| Formula | Space group | Case | Theory | Remark | Atomic volume [Å3/atom] | measured |
|---|---|---|---|---|---|---|
| TiPt2S6 | R-3 | - | rev-vdW-DF2 | - | 19 | - |
| Mg2CoCd3 | R-3m | - | DFT-r2SCAN | doubtful | 20 | - |
| Pb3SnS2Te2 | Cm | - | DFT-PBEsol | - | 29 | - |
| CaMgSbH | P-6m2 | - | TM | - | 20 | - |
| Sn | P6/mmm | - | DFT-r2SCAN | - | 27 | Sn (I41/amd): volume = 27.06 Å³/atom (298 K, diffraction) |
| NaTaO3 | R3c | - | DFT-r2SCAN | - | 12 | NaTaO3 (Pnma): volume = 12.54 Å³/atom (diffraction) |
| Co2Ag | I4/mmm | - | DFT-PBEsol | - | 13 | - |
| AlY3C | Pm-3m | - | DFT-r2SCAN | - | 23 | - |
| Ni2Ga2Al | P-3m1 | - | PET-OMat-S (machine-learned potential) | - | 14 | - |
| NaScS2 | P3m1 | - | DFT-PBEsol | - | 20 | - |
| D022 NbAl3 | - | - | PET-MAD-S 1.6 (machine-learned potential) | - | 16 | - |
| MgZrO3 | R3c | - | DFT-HSE06 | - | 11 | - |
| Au8CuAgIn2 | Pmma | SL with (m, n) = (2, 2) | DFT-HSE06 | - | 18 | - |
| MgZnC | R-3m | 2 + 2 superlattice | SevenNet-l3i5 (machine-learned potential) | - | 12 | - |
| SrMgPF | P4/nmm | - | mBEEF | - | 20 | - |
| ZrTaNbMoS8 | Pm | SL with (m, n) = (2, 2) | rev-vdW-DF2 | - | 20 | - |
| ordered KRhSe0.5S1.5 | Cm | - | PET-OMAD-S+D3(BJ) (machine-learned potential) | - | 20 | - |
| Nb3Si | Pmmn | - | TPSS | - | 17 | Nb3Si (Pm-3m): volume = 18.79 Å³/atom (diffraction) |
| MnFeCo | Cmme | SL with (m, n) = (2, 2) | DFT-PBEsol | - | 11 | - |
| ScNbCN | P-3m1 | SL with (m, n) = (4, 4) | PET-OMat-S (machine-learned potential) | - | 11 | - |
| TiW2N | P4/nmm | - | HSEsol | - | 13 | - |
| MnCuCo4Sn2 | P4/mmm | SL with (m, n) = (2, 2) | DFT-HSE06 | doubtful: it relaxed to a cell whose proportions differ from the given one's by over 8% | 15 | - |
| WMoAsPBr2 | P3m1 | SL with (m, n) = (2, 2) | r2SCAN+rVV10 | - | 20 | - |
| Yb2Eu2Bi2O | I4/mmm | SL with (m, n) = (1, 1) | SevenNet-l3i5 (machine-learned potential) | - | 28 | - |